| Crystal | Space group | System | Functional | Remark | Result | lab value |
|---|---|---|---|---|---|---|
| UTaO5F | P21/m | - | r²SCAN+rVV10 | - | calculated density 7.14 g/cm^3; energy above the lowest-energy combination of other phases 108 meV atom⁻¹; E_coh 6.85 eV atom⁻¹ | - |
| cubic GaN crystal with 10^15 magnesium atoms per cubic centimeter, grown at 1000 °C and anion share 1 in a hydrogen ambient of 10^0 bar and subsequently heat-treated at 1000 °C | - | - | VASP (PBEsol with hybrid band edges) | hydrogen from H2 or its compound with the anion, whichever gives it the lower chemical potential | acceptor level E_A 0.127 eV | - |
| cubic Sr2CoMnO6 | Fm-3m, no. 225 | - | r²SCAN+U | - | highest magnetic moment on any atom 2.77 Bohr magnetons; magnetisation μ_0M 0.73 T; unsigned degree of spin polarisation at E_F 34 %; E(lowest non-FM order) − E(FM) 24 meV per magnetic atom | - |
| monoclinic Hg2CrO5 | P2_1/m, no. 11 | - | r²SCAN+U | - | net magnetization 0.0 Bohr magnetons per atom | - |
| orthorhombic YHfPt2 | Pmmn, no. 59 | - | r²SCAN+rVV10 | - | net magnetization 0.0 Bohr magnetons per atom | - |
| hafnium-decorated Σ3(112) boundary of iron | - | - | VASP (PBEsol) | - | energy change on solute segregation -0.381 eV per solute; E_seg (weakest-bound solute) -0.381 eV; GB expansion δz 0.889 angstrom | - |
| dilute solid solution of antimony in copper held at 800 °C and −0.8 GPa | - | - | VASP (PBE) | positive pressure is hydrostatic tension | vacancy–solute binding energy 0.522 eV; activation barrier for impurity exchange with a neighbouring vacancy 0.445 eV; ΔV_rel(solute) 12.3 Å³; log10 of the solute diffusion coefficient in cm²/s -8.795 | - |
| Au Σ11(113) with Hf and Pt | - | - | VASP (PBEsol) | - | grain-boundary energy γ_GB -0.051 J/m^2; ideal work of adhesion 2.40 J/m^2; GB expansion δz 0.878 angstrom | - |
| trigonal InGeSbO6 | P312, no. 149 | - | hybrid DFT (HSE06) | - | calculated electronic band gap 3.6 eV | - |
| rhombohedral Zn2In2S5 | R3m, no. 160 | - | r²SCAN+rVV10 | - | enthalpy of formation -0.8 eV atom⁻¹ | - |
| cubic Y2RuPd | Fm-3m, no. 225 | - | DFT-PBE | - | net magnetization 0.0 Bohr magnetons per atom | - |
| monoclinic Li3AgCl4 | Cm, no. 8 | - | DFT (r2SCAN) | - | r2SCAN electronic dielectric constant 2.43 | - |
| cubic ytterbium (Yb) | Fm-3m, no. 225 | - | r²SCAN+rVV10 | - | enthalpy of formation 0.0 eV atom⁻¹ | - |
| monoclinic PtO2N2Cl6 | P2_1/c, no. 14 | - | hybrid DFT (HSE06) | - | calculated electronic band gap 2.5 eV | - |
| Y2Al5C5 | P-6m2 | - | DFT (r2SCAN) | - | net magnetization 0.0 Bohr magnetons per atom | - |
| tetragonal Li2ZrPtSb2 | P-4m2, no. 115 | - | r²SCAN+rVV10 | - | atomic volume 21 Å³/atom | - |
| LiPtAl2 | Fm-3m | (111) surface | DFT (r2SCAN) | - | specific surface energy 1.3 J/m^2 | - |
| Y2O3 with a four-coordinated vacancy next to aluminum under Δμ(O) = −2 eV conditions | - | - | VASP (PBEsol, Makov-Payne) | - | thermal trap depth (1st electron) 1.41 eV; relaxation energy for the first trapped electron 0.883 eV; E_opt of the first trapped electron 2.29 eV; U value of the defect 0.476 eV | - |
| orthorhombic SrGaO(BO3) | Pccn, no. 56 | - | DFT (r2SCAN) | - | hydrogenic donor ionization energy E_D 207.00 meV; orbit radius of a donor electron in the hydrogenic model 5.3 angstrom; static relative permittivity ε_r screening a point charge 7.3 | - |
| CsNa2BaH5 | C2 | element: H, temperature: 600, vacancies: 2 | PET-MAD, by classical dynamics | - | log10 of the H tracer diffusion coefficient (or its upper bound) at 600 K with 2% H vacancies, from MD with a universal interatomic potential -4.80 cm²/s; log₁₀ σ_H (ionic, 600 K, 2% of H sites vacant, universal-potential MD, value or upper limit) 0.43 S/cm; H diffusion activation energy E_a (2% of H sites vacant, MD with a universal MLIP) 0.23 eV | - |
| KSrTaO4 | I4mm | - | hybrid DFT (HSE06) | - | calculated electronic band gap 3.5 eV | - |
| Na3ScBr6 | R-3 | - | r²SCAN+rVV10 | - | atomic volume 28 Å³/atom | Na3ScBr6 (P-31c): volume 29.78 Å³/atom (diffraction) |
| O-form diphosphorus pentoxide | - | - | DFT (r2SCAN) | - | calculated density 2.66 g/cm^3; energy above the lowest-energy combination of other phases 7 meV atom⁻¹; E_coh 5.11 eV atom⁻¹ | density 2.7 g/cm³ (orthorhombic); P2O5 (phase not stated): cohesive energy 3385.8 kJ/mol (atomization enthalpy from thermochemical formation enthalpies) |
| tetragonal CaPtAlSi2 | I4mm, no. 107 | - | DFT (r2SCAN) | - | net magnetization 0.0 Bohr magnetons per atom | - |
| orthorhombic ReAl6 | Cmcm, no. 63 | - | DFT (r2SCAN) | - | net magnetization 0.0 Bohr magnetons per atom | - |
| Al impurity in strained Si(001) under Sb (ε = +2%, Δμ_Sb = −0.2 eV) | - | - | Our DFT code (LDA) | - | surface formation energy 0.628 J/m^2; threshold chemical potential for clearing -0.942 eV; mean surface stress 0.253 N/m; distance from a phase boundary 0.73 eV | - |
| orthorhombic YScGe3S | Cmcm, no. 63 | - | DFT (r2SCAN) | - | calculated density 5.40 g/cm^3; energy above the lowest-energy combination of other phases 48 meV atom⁻¹; E_coh 4.83 eV atom⁻¹; total density of states (TDOS) at E_F 0.40 per eV per atom | - |
| orthorhombic germanium monoselenide (GeSe) | Pmn2_1, no. 31 | - | the RPA on parting layers (on PBE's orbitals, with r²SCAN+D4's spacing and relaxation) | - | RPA interlayer binding energy 19.1 meV/Å^2 | - |
| tetragonal HfVP | I4/mmm, no. 139 | - | DFT (r2SCAN) | - | calculated density 9.61 g/cm^3; energy above the lowest-energy combination of other phases 32 meV atom⁻¹; E_coh 5.95 eV atom⁻¹; total density of states (TDOS) at E_F 0.54 per eV per atom | - |
| orthorhombic BaAg | Pnma, no. 62 | - | DFT (r2SCAN) | - | calculated density 5.63 g/cm^3; energy above the lowest-energy combination of other phases -29 meV atom⁻¹; E_coh 2.72 eV atom⁻¹; total density of states (TDOS) at E_F 0.66 per eV per atom | density 5.68 g/cm³ (FeB type, X-ray diffraction) |
| tetragonal SrSc5Ru4 | P4/nmm, no. 129 | - | DFT (r2SCAN) | - | atomic volume 23 Å³/atom | - |
| tetragonal PaPO | P4/nmm, no. 129 | - | DFT (r2SCAN) | - | calculated electronic band gap 0.0 eV | - |